DFT results

PBE predicts that a (11-20) film of GeTe (about 8 Å thick, with Cd for the outermost Ge) has a calculated band gap of 0.51 eV. LDA predicts that InSb3Te6 (space group Pm, #6) has a calculated band gap of 0.00 eV. LDA predicts that the (010) surface of Hf2V2CN3 (space group C2/m) (6.1 Å film) (remark: doubtful: it includes the strain energy of another functional's geometry) has a surface energy σ of 3.15 J/m². PBEsol predicts that InVO4 (space group Cmcm) has a volume per atom of 13.6 Å^3/atom. When it is measured, the volume is 13.53 Å³/atom (diffraction). LDA gives Be2LaYO5 (space group Cc, #9) a directional harmonic mean hole mass ⟨1/mh*⟩⁻¹ of 1.520 m_e. PBE predicts that rock-salt ScN (space group Fm-3m) has a mean density of states in a window of roughly ±0.4 eV centred on EF of 0.035 states/eV per atom. PET-MAD-S 1.6 (machine-learned potential) gives Ga5AlP6 (space group Cm) an E_f of -0.56 eV atom⁻¹. HSE06@PBE gives the (110) facet of dilithium metasilicate (space group Cmc2_1, #36) (9.2 Å film) a calculated lowest direct bandgap of 6.378 eV. LDA gives the (110) facet of zirconium titanate (space group C2/m, #12) (7.4 Å film) (remark: doubtful: it includes the strain energy of another functional's geometry) a surface energy σ of 0.92 J/m². PBE gives an indium atom occupying a lead lattice site in B1 lead sulphide (1 in 16) (remark: doubtful) a ΔE_sub of 0.58 eV. r2SCAN gives a gallium atom occupying a zinc lattice site (site 2 of 5) in Zn5STe4 (space group R3m, #160) (1 in 20) (remark: doubtful: the moment doesn't fit the electron count, so bands are partly filled on this k-mesh) a M_tot per cell of 0.781 Bohr magnetons and a largest local magnetic moment (spin contribution) of 0.215 Bohr magnetons. LDA gives In3GaN4 (space group Pm) a calculated gap between the highest occupied and lowest unoccupied levels of 0.134 eV and a calculated maximum bandgap in the neighbourhood of the Fermi energy of 0.228 eV.